First-principles data

## alpha-Mg, at 4 gigapascals
RPBE results
N(E) within ~0.2 eV of EF: 0.379 states/eV per atom
Fermi velocity averaged over the Fermi surface: 9.816 10⁵ m/s
isotropically averaged Drude plasma energy: 7.497 eV
basal-plane Drude plasma energy ħω_p: 7.281 eV
ħω_p,c: 7.911 eV
ρ × λ (directional average): 10.01 10⁻¹⁶ Ω m²

## antiperovskite Ti3InC (Pm-3m)
PET-OMAD-S (machine-learned potential) results
bulk modulus B0: 147 GPa

## AlN (F-43m)
PET-OMAD-S (machine-learned potential) results
bulk modulus B0: 194 GPa
lab value: AlN (wurtzite, P63mc): bulk modulus = 211 GPa

## Ta2MoB6 (R-3m, rhombohedral)
PET-OMAD-S (machine-learned potential) results
ΔHf: -0.6 eV per atom

## hexagonal close-packed Li
GGA-PBE results
cell volume per atom: 20 Å³ per atom
lab value: volume = 21.34 Å³/atom (78 K, diffraction)

## OsSi (Pm-3m, cubic)
PET-OMAD-S (machine-learned potential) results
ΔHf: -0.4 eV per atom
lab value: OsSi (P213): formation enthalpy = -65.2 kJ/mol (298 K)

## Zn3STe2 (I-4m2)
GGA-PBE results
bulk modulus B0: 50 GPa

## LaAuGe (P6_3mc, hexagonal)
GGA-PBE results
ΔHf: -0.9 eV per atom

## ZnSiN2 (R-3m, rhombohedral), +3% uniaxial deformation along [1-100]
SevenNet-l3i5 (machine-learned potential) results
cell volume per atom: 9 Å³ per atom

## LiF (Fm-3m), at 6 GPa
GW (G0W0@PBEsol) results
calculated smallest direct gap: 14.22 eV
lab value: LiF (Fm-3m) at ambient pressure: band gap = 13.6 eV (direct, at zone centre)

## La2Se2S (P-3m1, trigonal)
HSE06@PBE results
calculated smallest direct gap: 2.761 eV

## rock-salt CaS (Fm-3m, cubic), +1% uniaxial deformation along [001]
r2SCAN+rVV10 results
cell volume per atom: 23 Å³ per atom
lab value: unstrained CaS (Fm-3m): volume = 23.03 Å³/atom (diffraction)

## ordered Sn0.25Si0.75 (Fmm2, orthorhombic), (001) biaxial strain, ε = +0.5%
MACE-MPA-0 (machine-learned potential) results
energy relative to the unstrained structure: 0.352 meV/atom
mean in-plane normal stress in the tension-positive convention: 0.446 GPa

## Ta (Im-3m), at 4 GPa
GGA-PBE results
N(E) within ~0.2 eV of EF: 1.325 states/eV per atom
Fermi velocity averaged over the Fermi surface: 5.991 10⁵ m/s

## Hf2CuAl (Fm-3m, cubic)
GGA-PBEsol results
remark: doubtful
N(E) within ~0.2 eV of EF: 0.372 states/eV per atom

## half-Heusler TiNiGe (F-43m)
GGA-PBE results
electron effective mass m*: 0.93 mₑ

## ceria (CeO2) (Fm-3m, cubic), +2% uniaxial deformation along [111]
LAK results
remark: doubtful
electron effective mass m*: 3.74 mₑ

## ZnO (F-43m, cubic)
PET-MAD-S 1.6+D3(BJ) (machine-learned potential) results
lattice thermal conductivity at 300 K, averaged over x, y and z: 64.35 W/(m·K)
lattice thermal conductivity (κxx + κyy + κzz)/3 at 300 K with one isotope per element: 73.34 W/(m·K)
lab value: ZnO (hexagonal, P63mc): thermal conductivity = 54 W/(m K) (300 K, mean over crystal axes)

## ordered Ge0.25Si0.75 (P3m1, trigonal), (0001) biaxial strain, ε = -3%
GGA-PBEsol results
ΘD (elastic): 524.2 K

## PdAuSnSb (P3m1, trigonal)
r²SCAN results
ΘD (elastic): 201.9 K

## ordered Na1.25Li0.75Te (P-43m, cubic)
LDA results
ΔHf: -0.9 eV per atom

## NbVC2 (P-6m2)
r²SCAN results
cell volume per atom: 12 Å³ per atom

## face-centered cubic Ti
GGA-PBEsol results
volumetric mass density: 4.792 g cm⁻³
mean nearest-neighbor separation: 2.863 Å
length of lattice vector a: 4.048 Å
⟨d⟩ from the Ti site to its 12 NNs: 2.863 Å
lab value: Ti (P63/mmc): density = 4.5 g/cm³ (298 K); Ti (fcc, Fm-3m): a = 4.02 Å (film, nanostructure, nanocrystalline, initial growth stage, ion-beam sputtered)

## alpha-Sn (Fd-3m), +2% uniaxial strain along [111], other dimensions held
revPBE+SOC results
N(E) within ~0.2 eV of EF: 0.071 states/eV per atom